First-principles data

formula & symmetry & case & functional & average volume per atom [Å^3/atom] & measured \\
\hline
BiO8RbW2 & #15 & - & r2SCANh & 13.9 & - \\
Rb2U2O7 & P21/m & - & r2SCAN+rVV10 & 17.3 & Rb2U2O7 (P21/c): volume 17.53 Å³/atom (diffraction) \\
Ca2In & #62 & - & r2SCAN & 32.1 & volume 32.53 Å³/atom (diffraction) \\
AlFe8Ge3 & #25 & - & r2SCAN & 12.6 & - \\
B8LuSc & #65 & - & r2SCAN & 9.6 & - \\
pseudobrookite O5Sc2Ti & - & - & r2SCAN & 12.5 & - \\
Sr2Y2Fe4O11 & Pm & - & r2SCAN & 12.2 & - \\
PtRe3 & #194 & - & r2SCAN & 14.7 & - \\
ScZrZn2 & Fm-3m & - & PBE & 18.7 & - \\
Fe2O7SrY2 & #136 & - & r2SCAN+U & 12.3 & - \\
AsBiY2 & #227 & - & r2SCAN & 27.9 & - \\
AuGa2Mg & #194 & - & r2SCAN & 18.3 & - \\
Ga4Ir2Mn & #166 & - & r2SCAN & 15.1 & - \\
low-cristobalite AlO4P & #20 & - & r2SCAN & 14.7 & AlO4P (P3121): volume 12.89 Å³/atom (diffraction) \\
LaSi2Ti2 & #139 & - & PBE & 20.0 & - \\
Br3FK2Pd & #38 & - & r2SCAN+rVV10 & 27.0 & - \\
C2LiNbSc2 & #166 & - & r2SCAN & 16.0 & - \\
Lu4O14TcV3 & #166 & - & r2SCAN+U & 11.2 & - \\
Rb2V2F11 & I4/mmm & - & r2SCAN & 17.9 & - \\
Be2Cl6LiRb & #1 & - & PBE & 24.9 & - \\
BeB2S4 & Pc & - & HSEsol & 13.8 & - \\
beta-AgO3V & #8 & - & r2SCAN & 12.5 & AgO3V (C2/c): volume 14.08 Å³/atom (diffraction) \\
IrReY & #74 & treated as non-magnetic & r2SCAN & 18.2 & - \\
LuAlCl6 & C2/c & - & r2SCAN+rVV10 & 30.1 & - \\